Simulation summary

AlCuMoNi in Pmmm, orthorhombic / PET-OMAD-S (machine-learned potential) / volume: 12.8 Å³ per atom
cubic BaF2 in Fm-3m / MACE-MPA-0 (machine-learned potential) / volume: 20.9 Å³ per atom; vs measured: volume 19.86 Å³/atom (diffraction)
B₂MnNb₂ in P4/mbm, tetragonal / MACE-MPA-0 (machine-learned potential) / lowest optical phonon at the zone centre (negative if imaginary): 140.5 cm⁻¹
Sn4Se3S5 in Cm / PBE+D3(BJ) / electron effective mass: 0.48 electron masses
ZnSnF6 in Pm, -1% biaxial strain in the (100) plane / PBE+D3(BJ) / energy relative to the unstrained cell: 0.779 meV/atom / mean in-plane stress, positive in tension: -0.945 GPa
Mo₂NbW in Fm3̄m, cubic / DFT (PBE) / density of states within about 0.2 eV of the Fermi level: 0.468 states/eV per atom / mean Fermi velocity: 6.985 10⁵ m/s / shear modulus (Hill average): 111.1 GPa / Young's modulus (Hill average): 290.2 GPa / elastic constant C11: 444.9 GPa / elastic constant C12: 152.5 GPa
CaMoO₃ in Pm3̄m, cubic, P = 20 GPa / PET-OMAD-S (machine-learned potential) / volume: 11.0 Å³ per atom; vs measured: CaMoO3 (Pnma) at ambient pressure: volume 11.84 Å³/atom (diffraction)
ReCo2Si7 in Cmcm / DFT (PBE) / volume: 13.5 Å³ per atom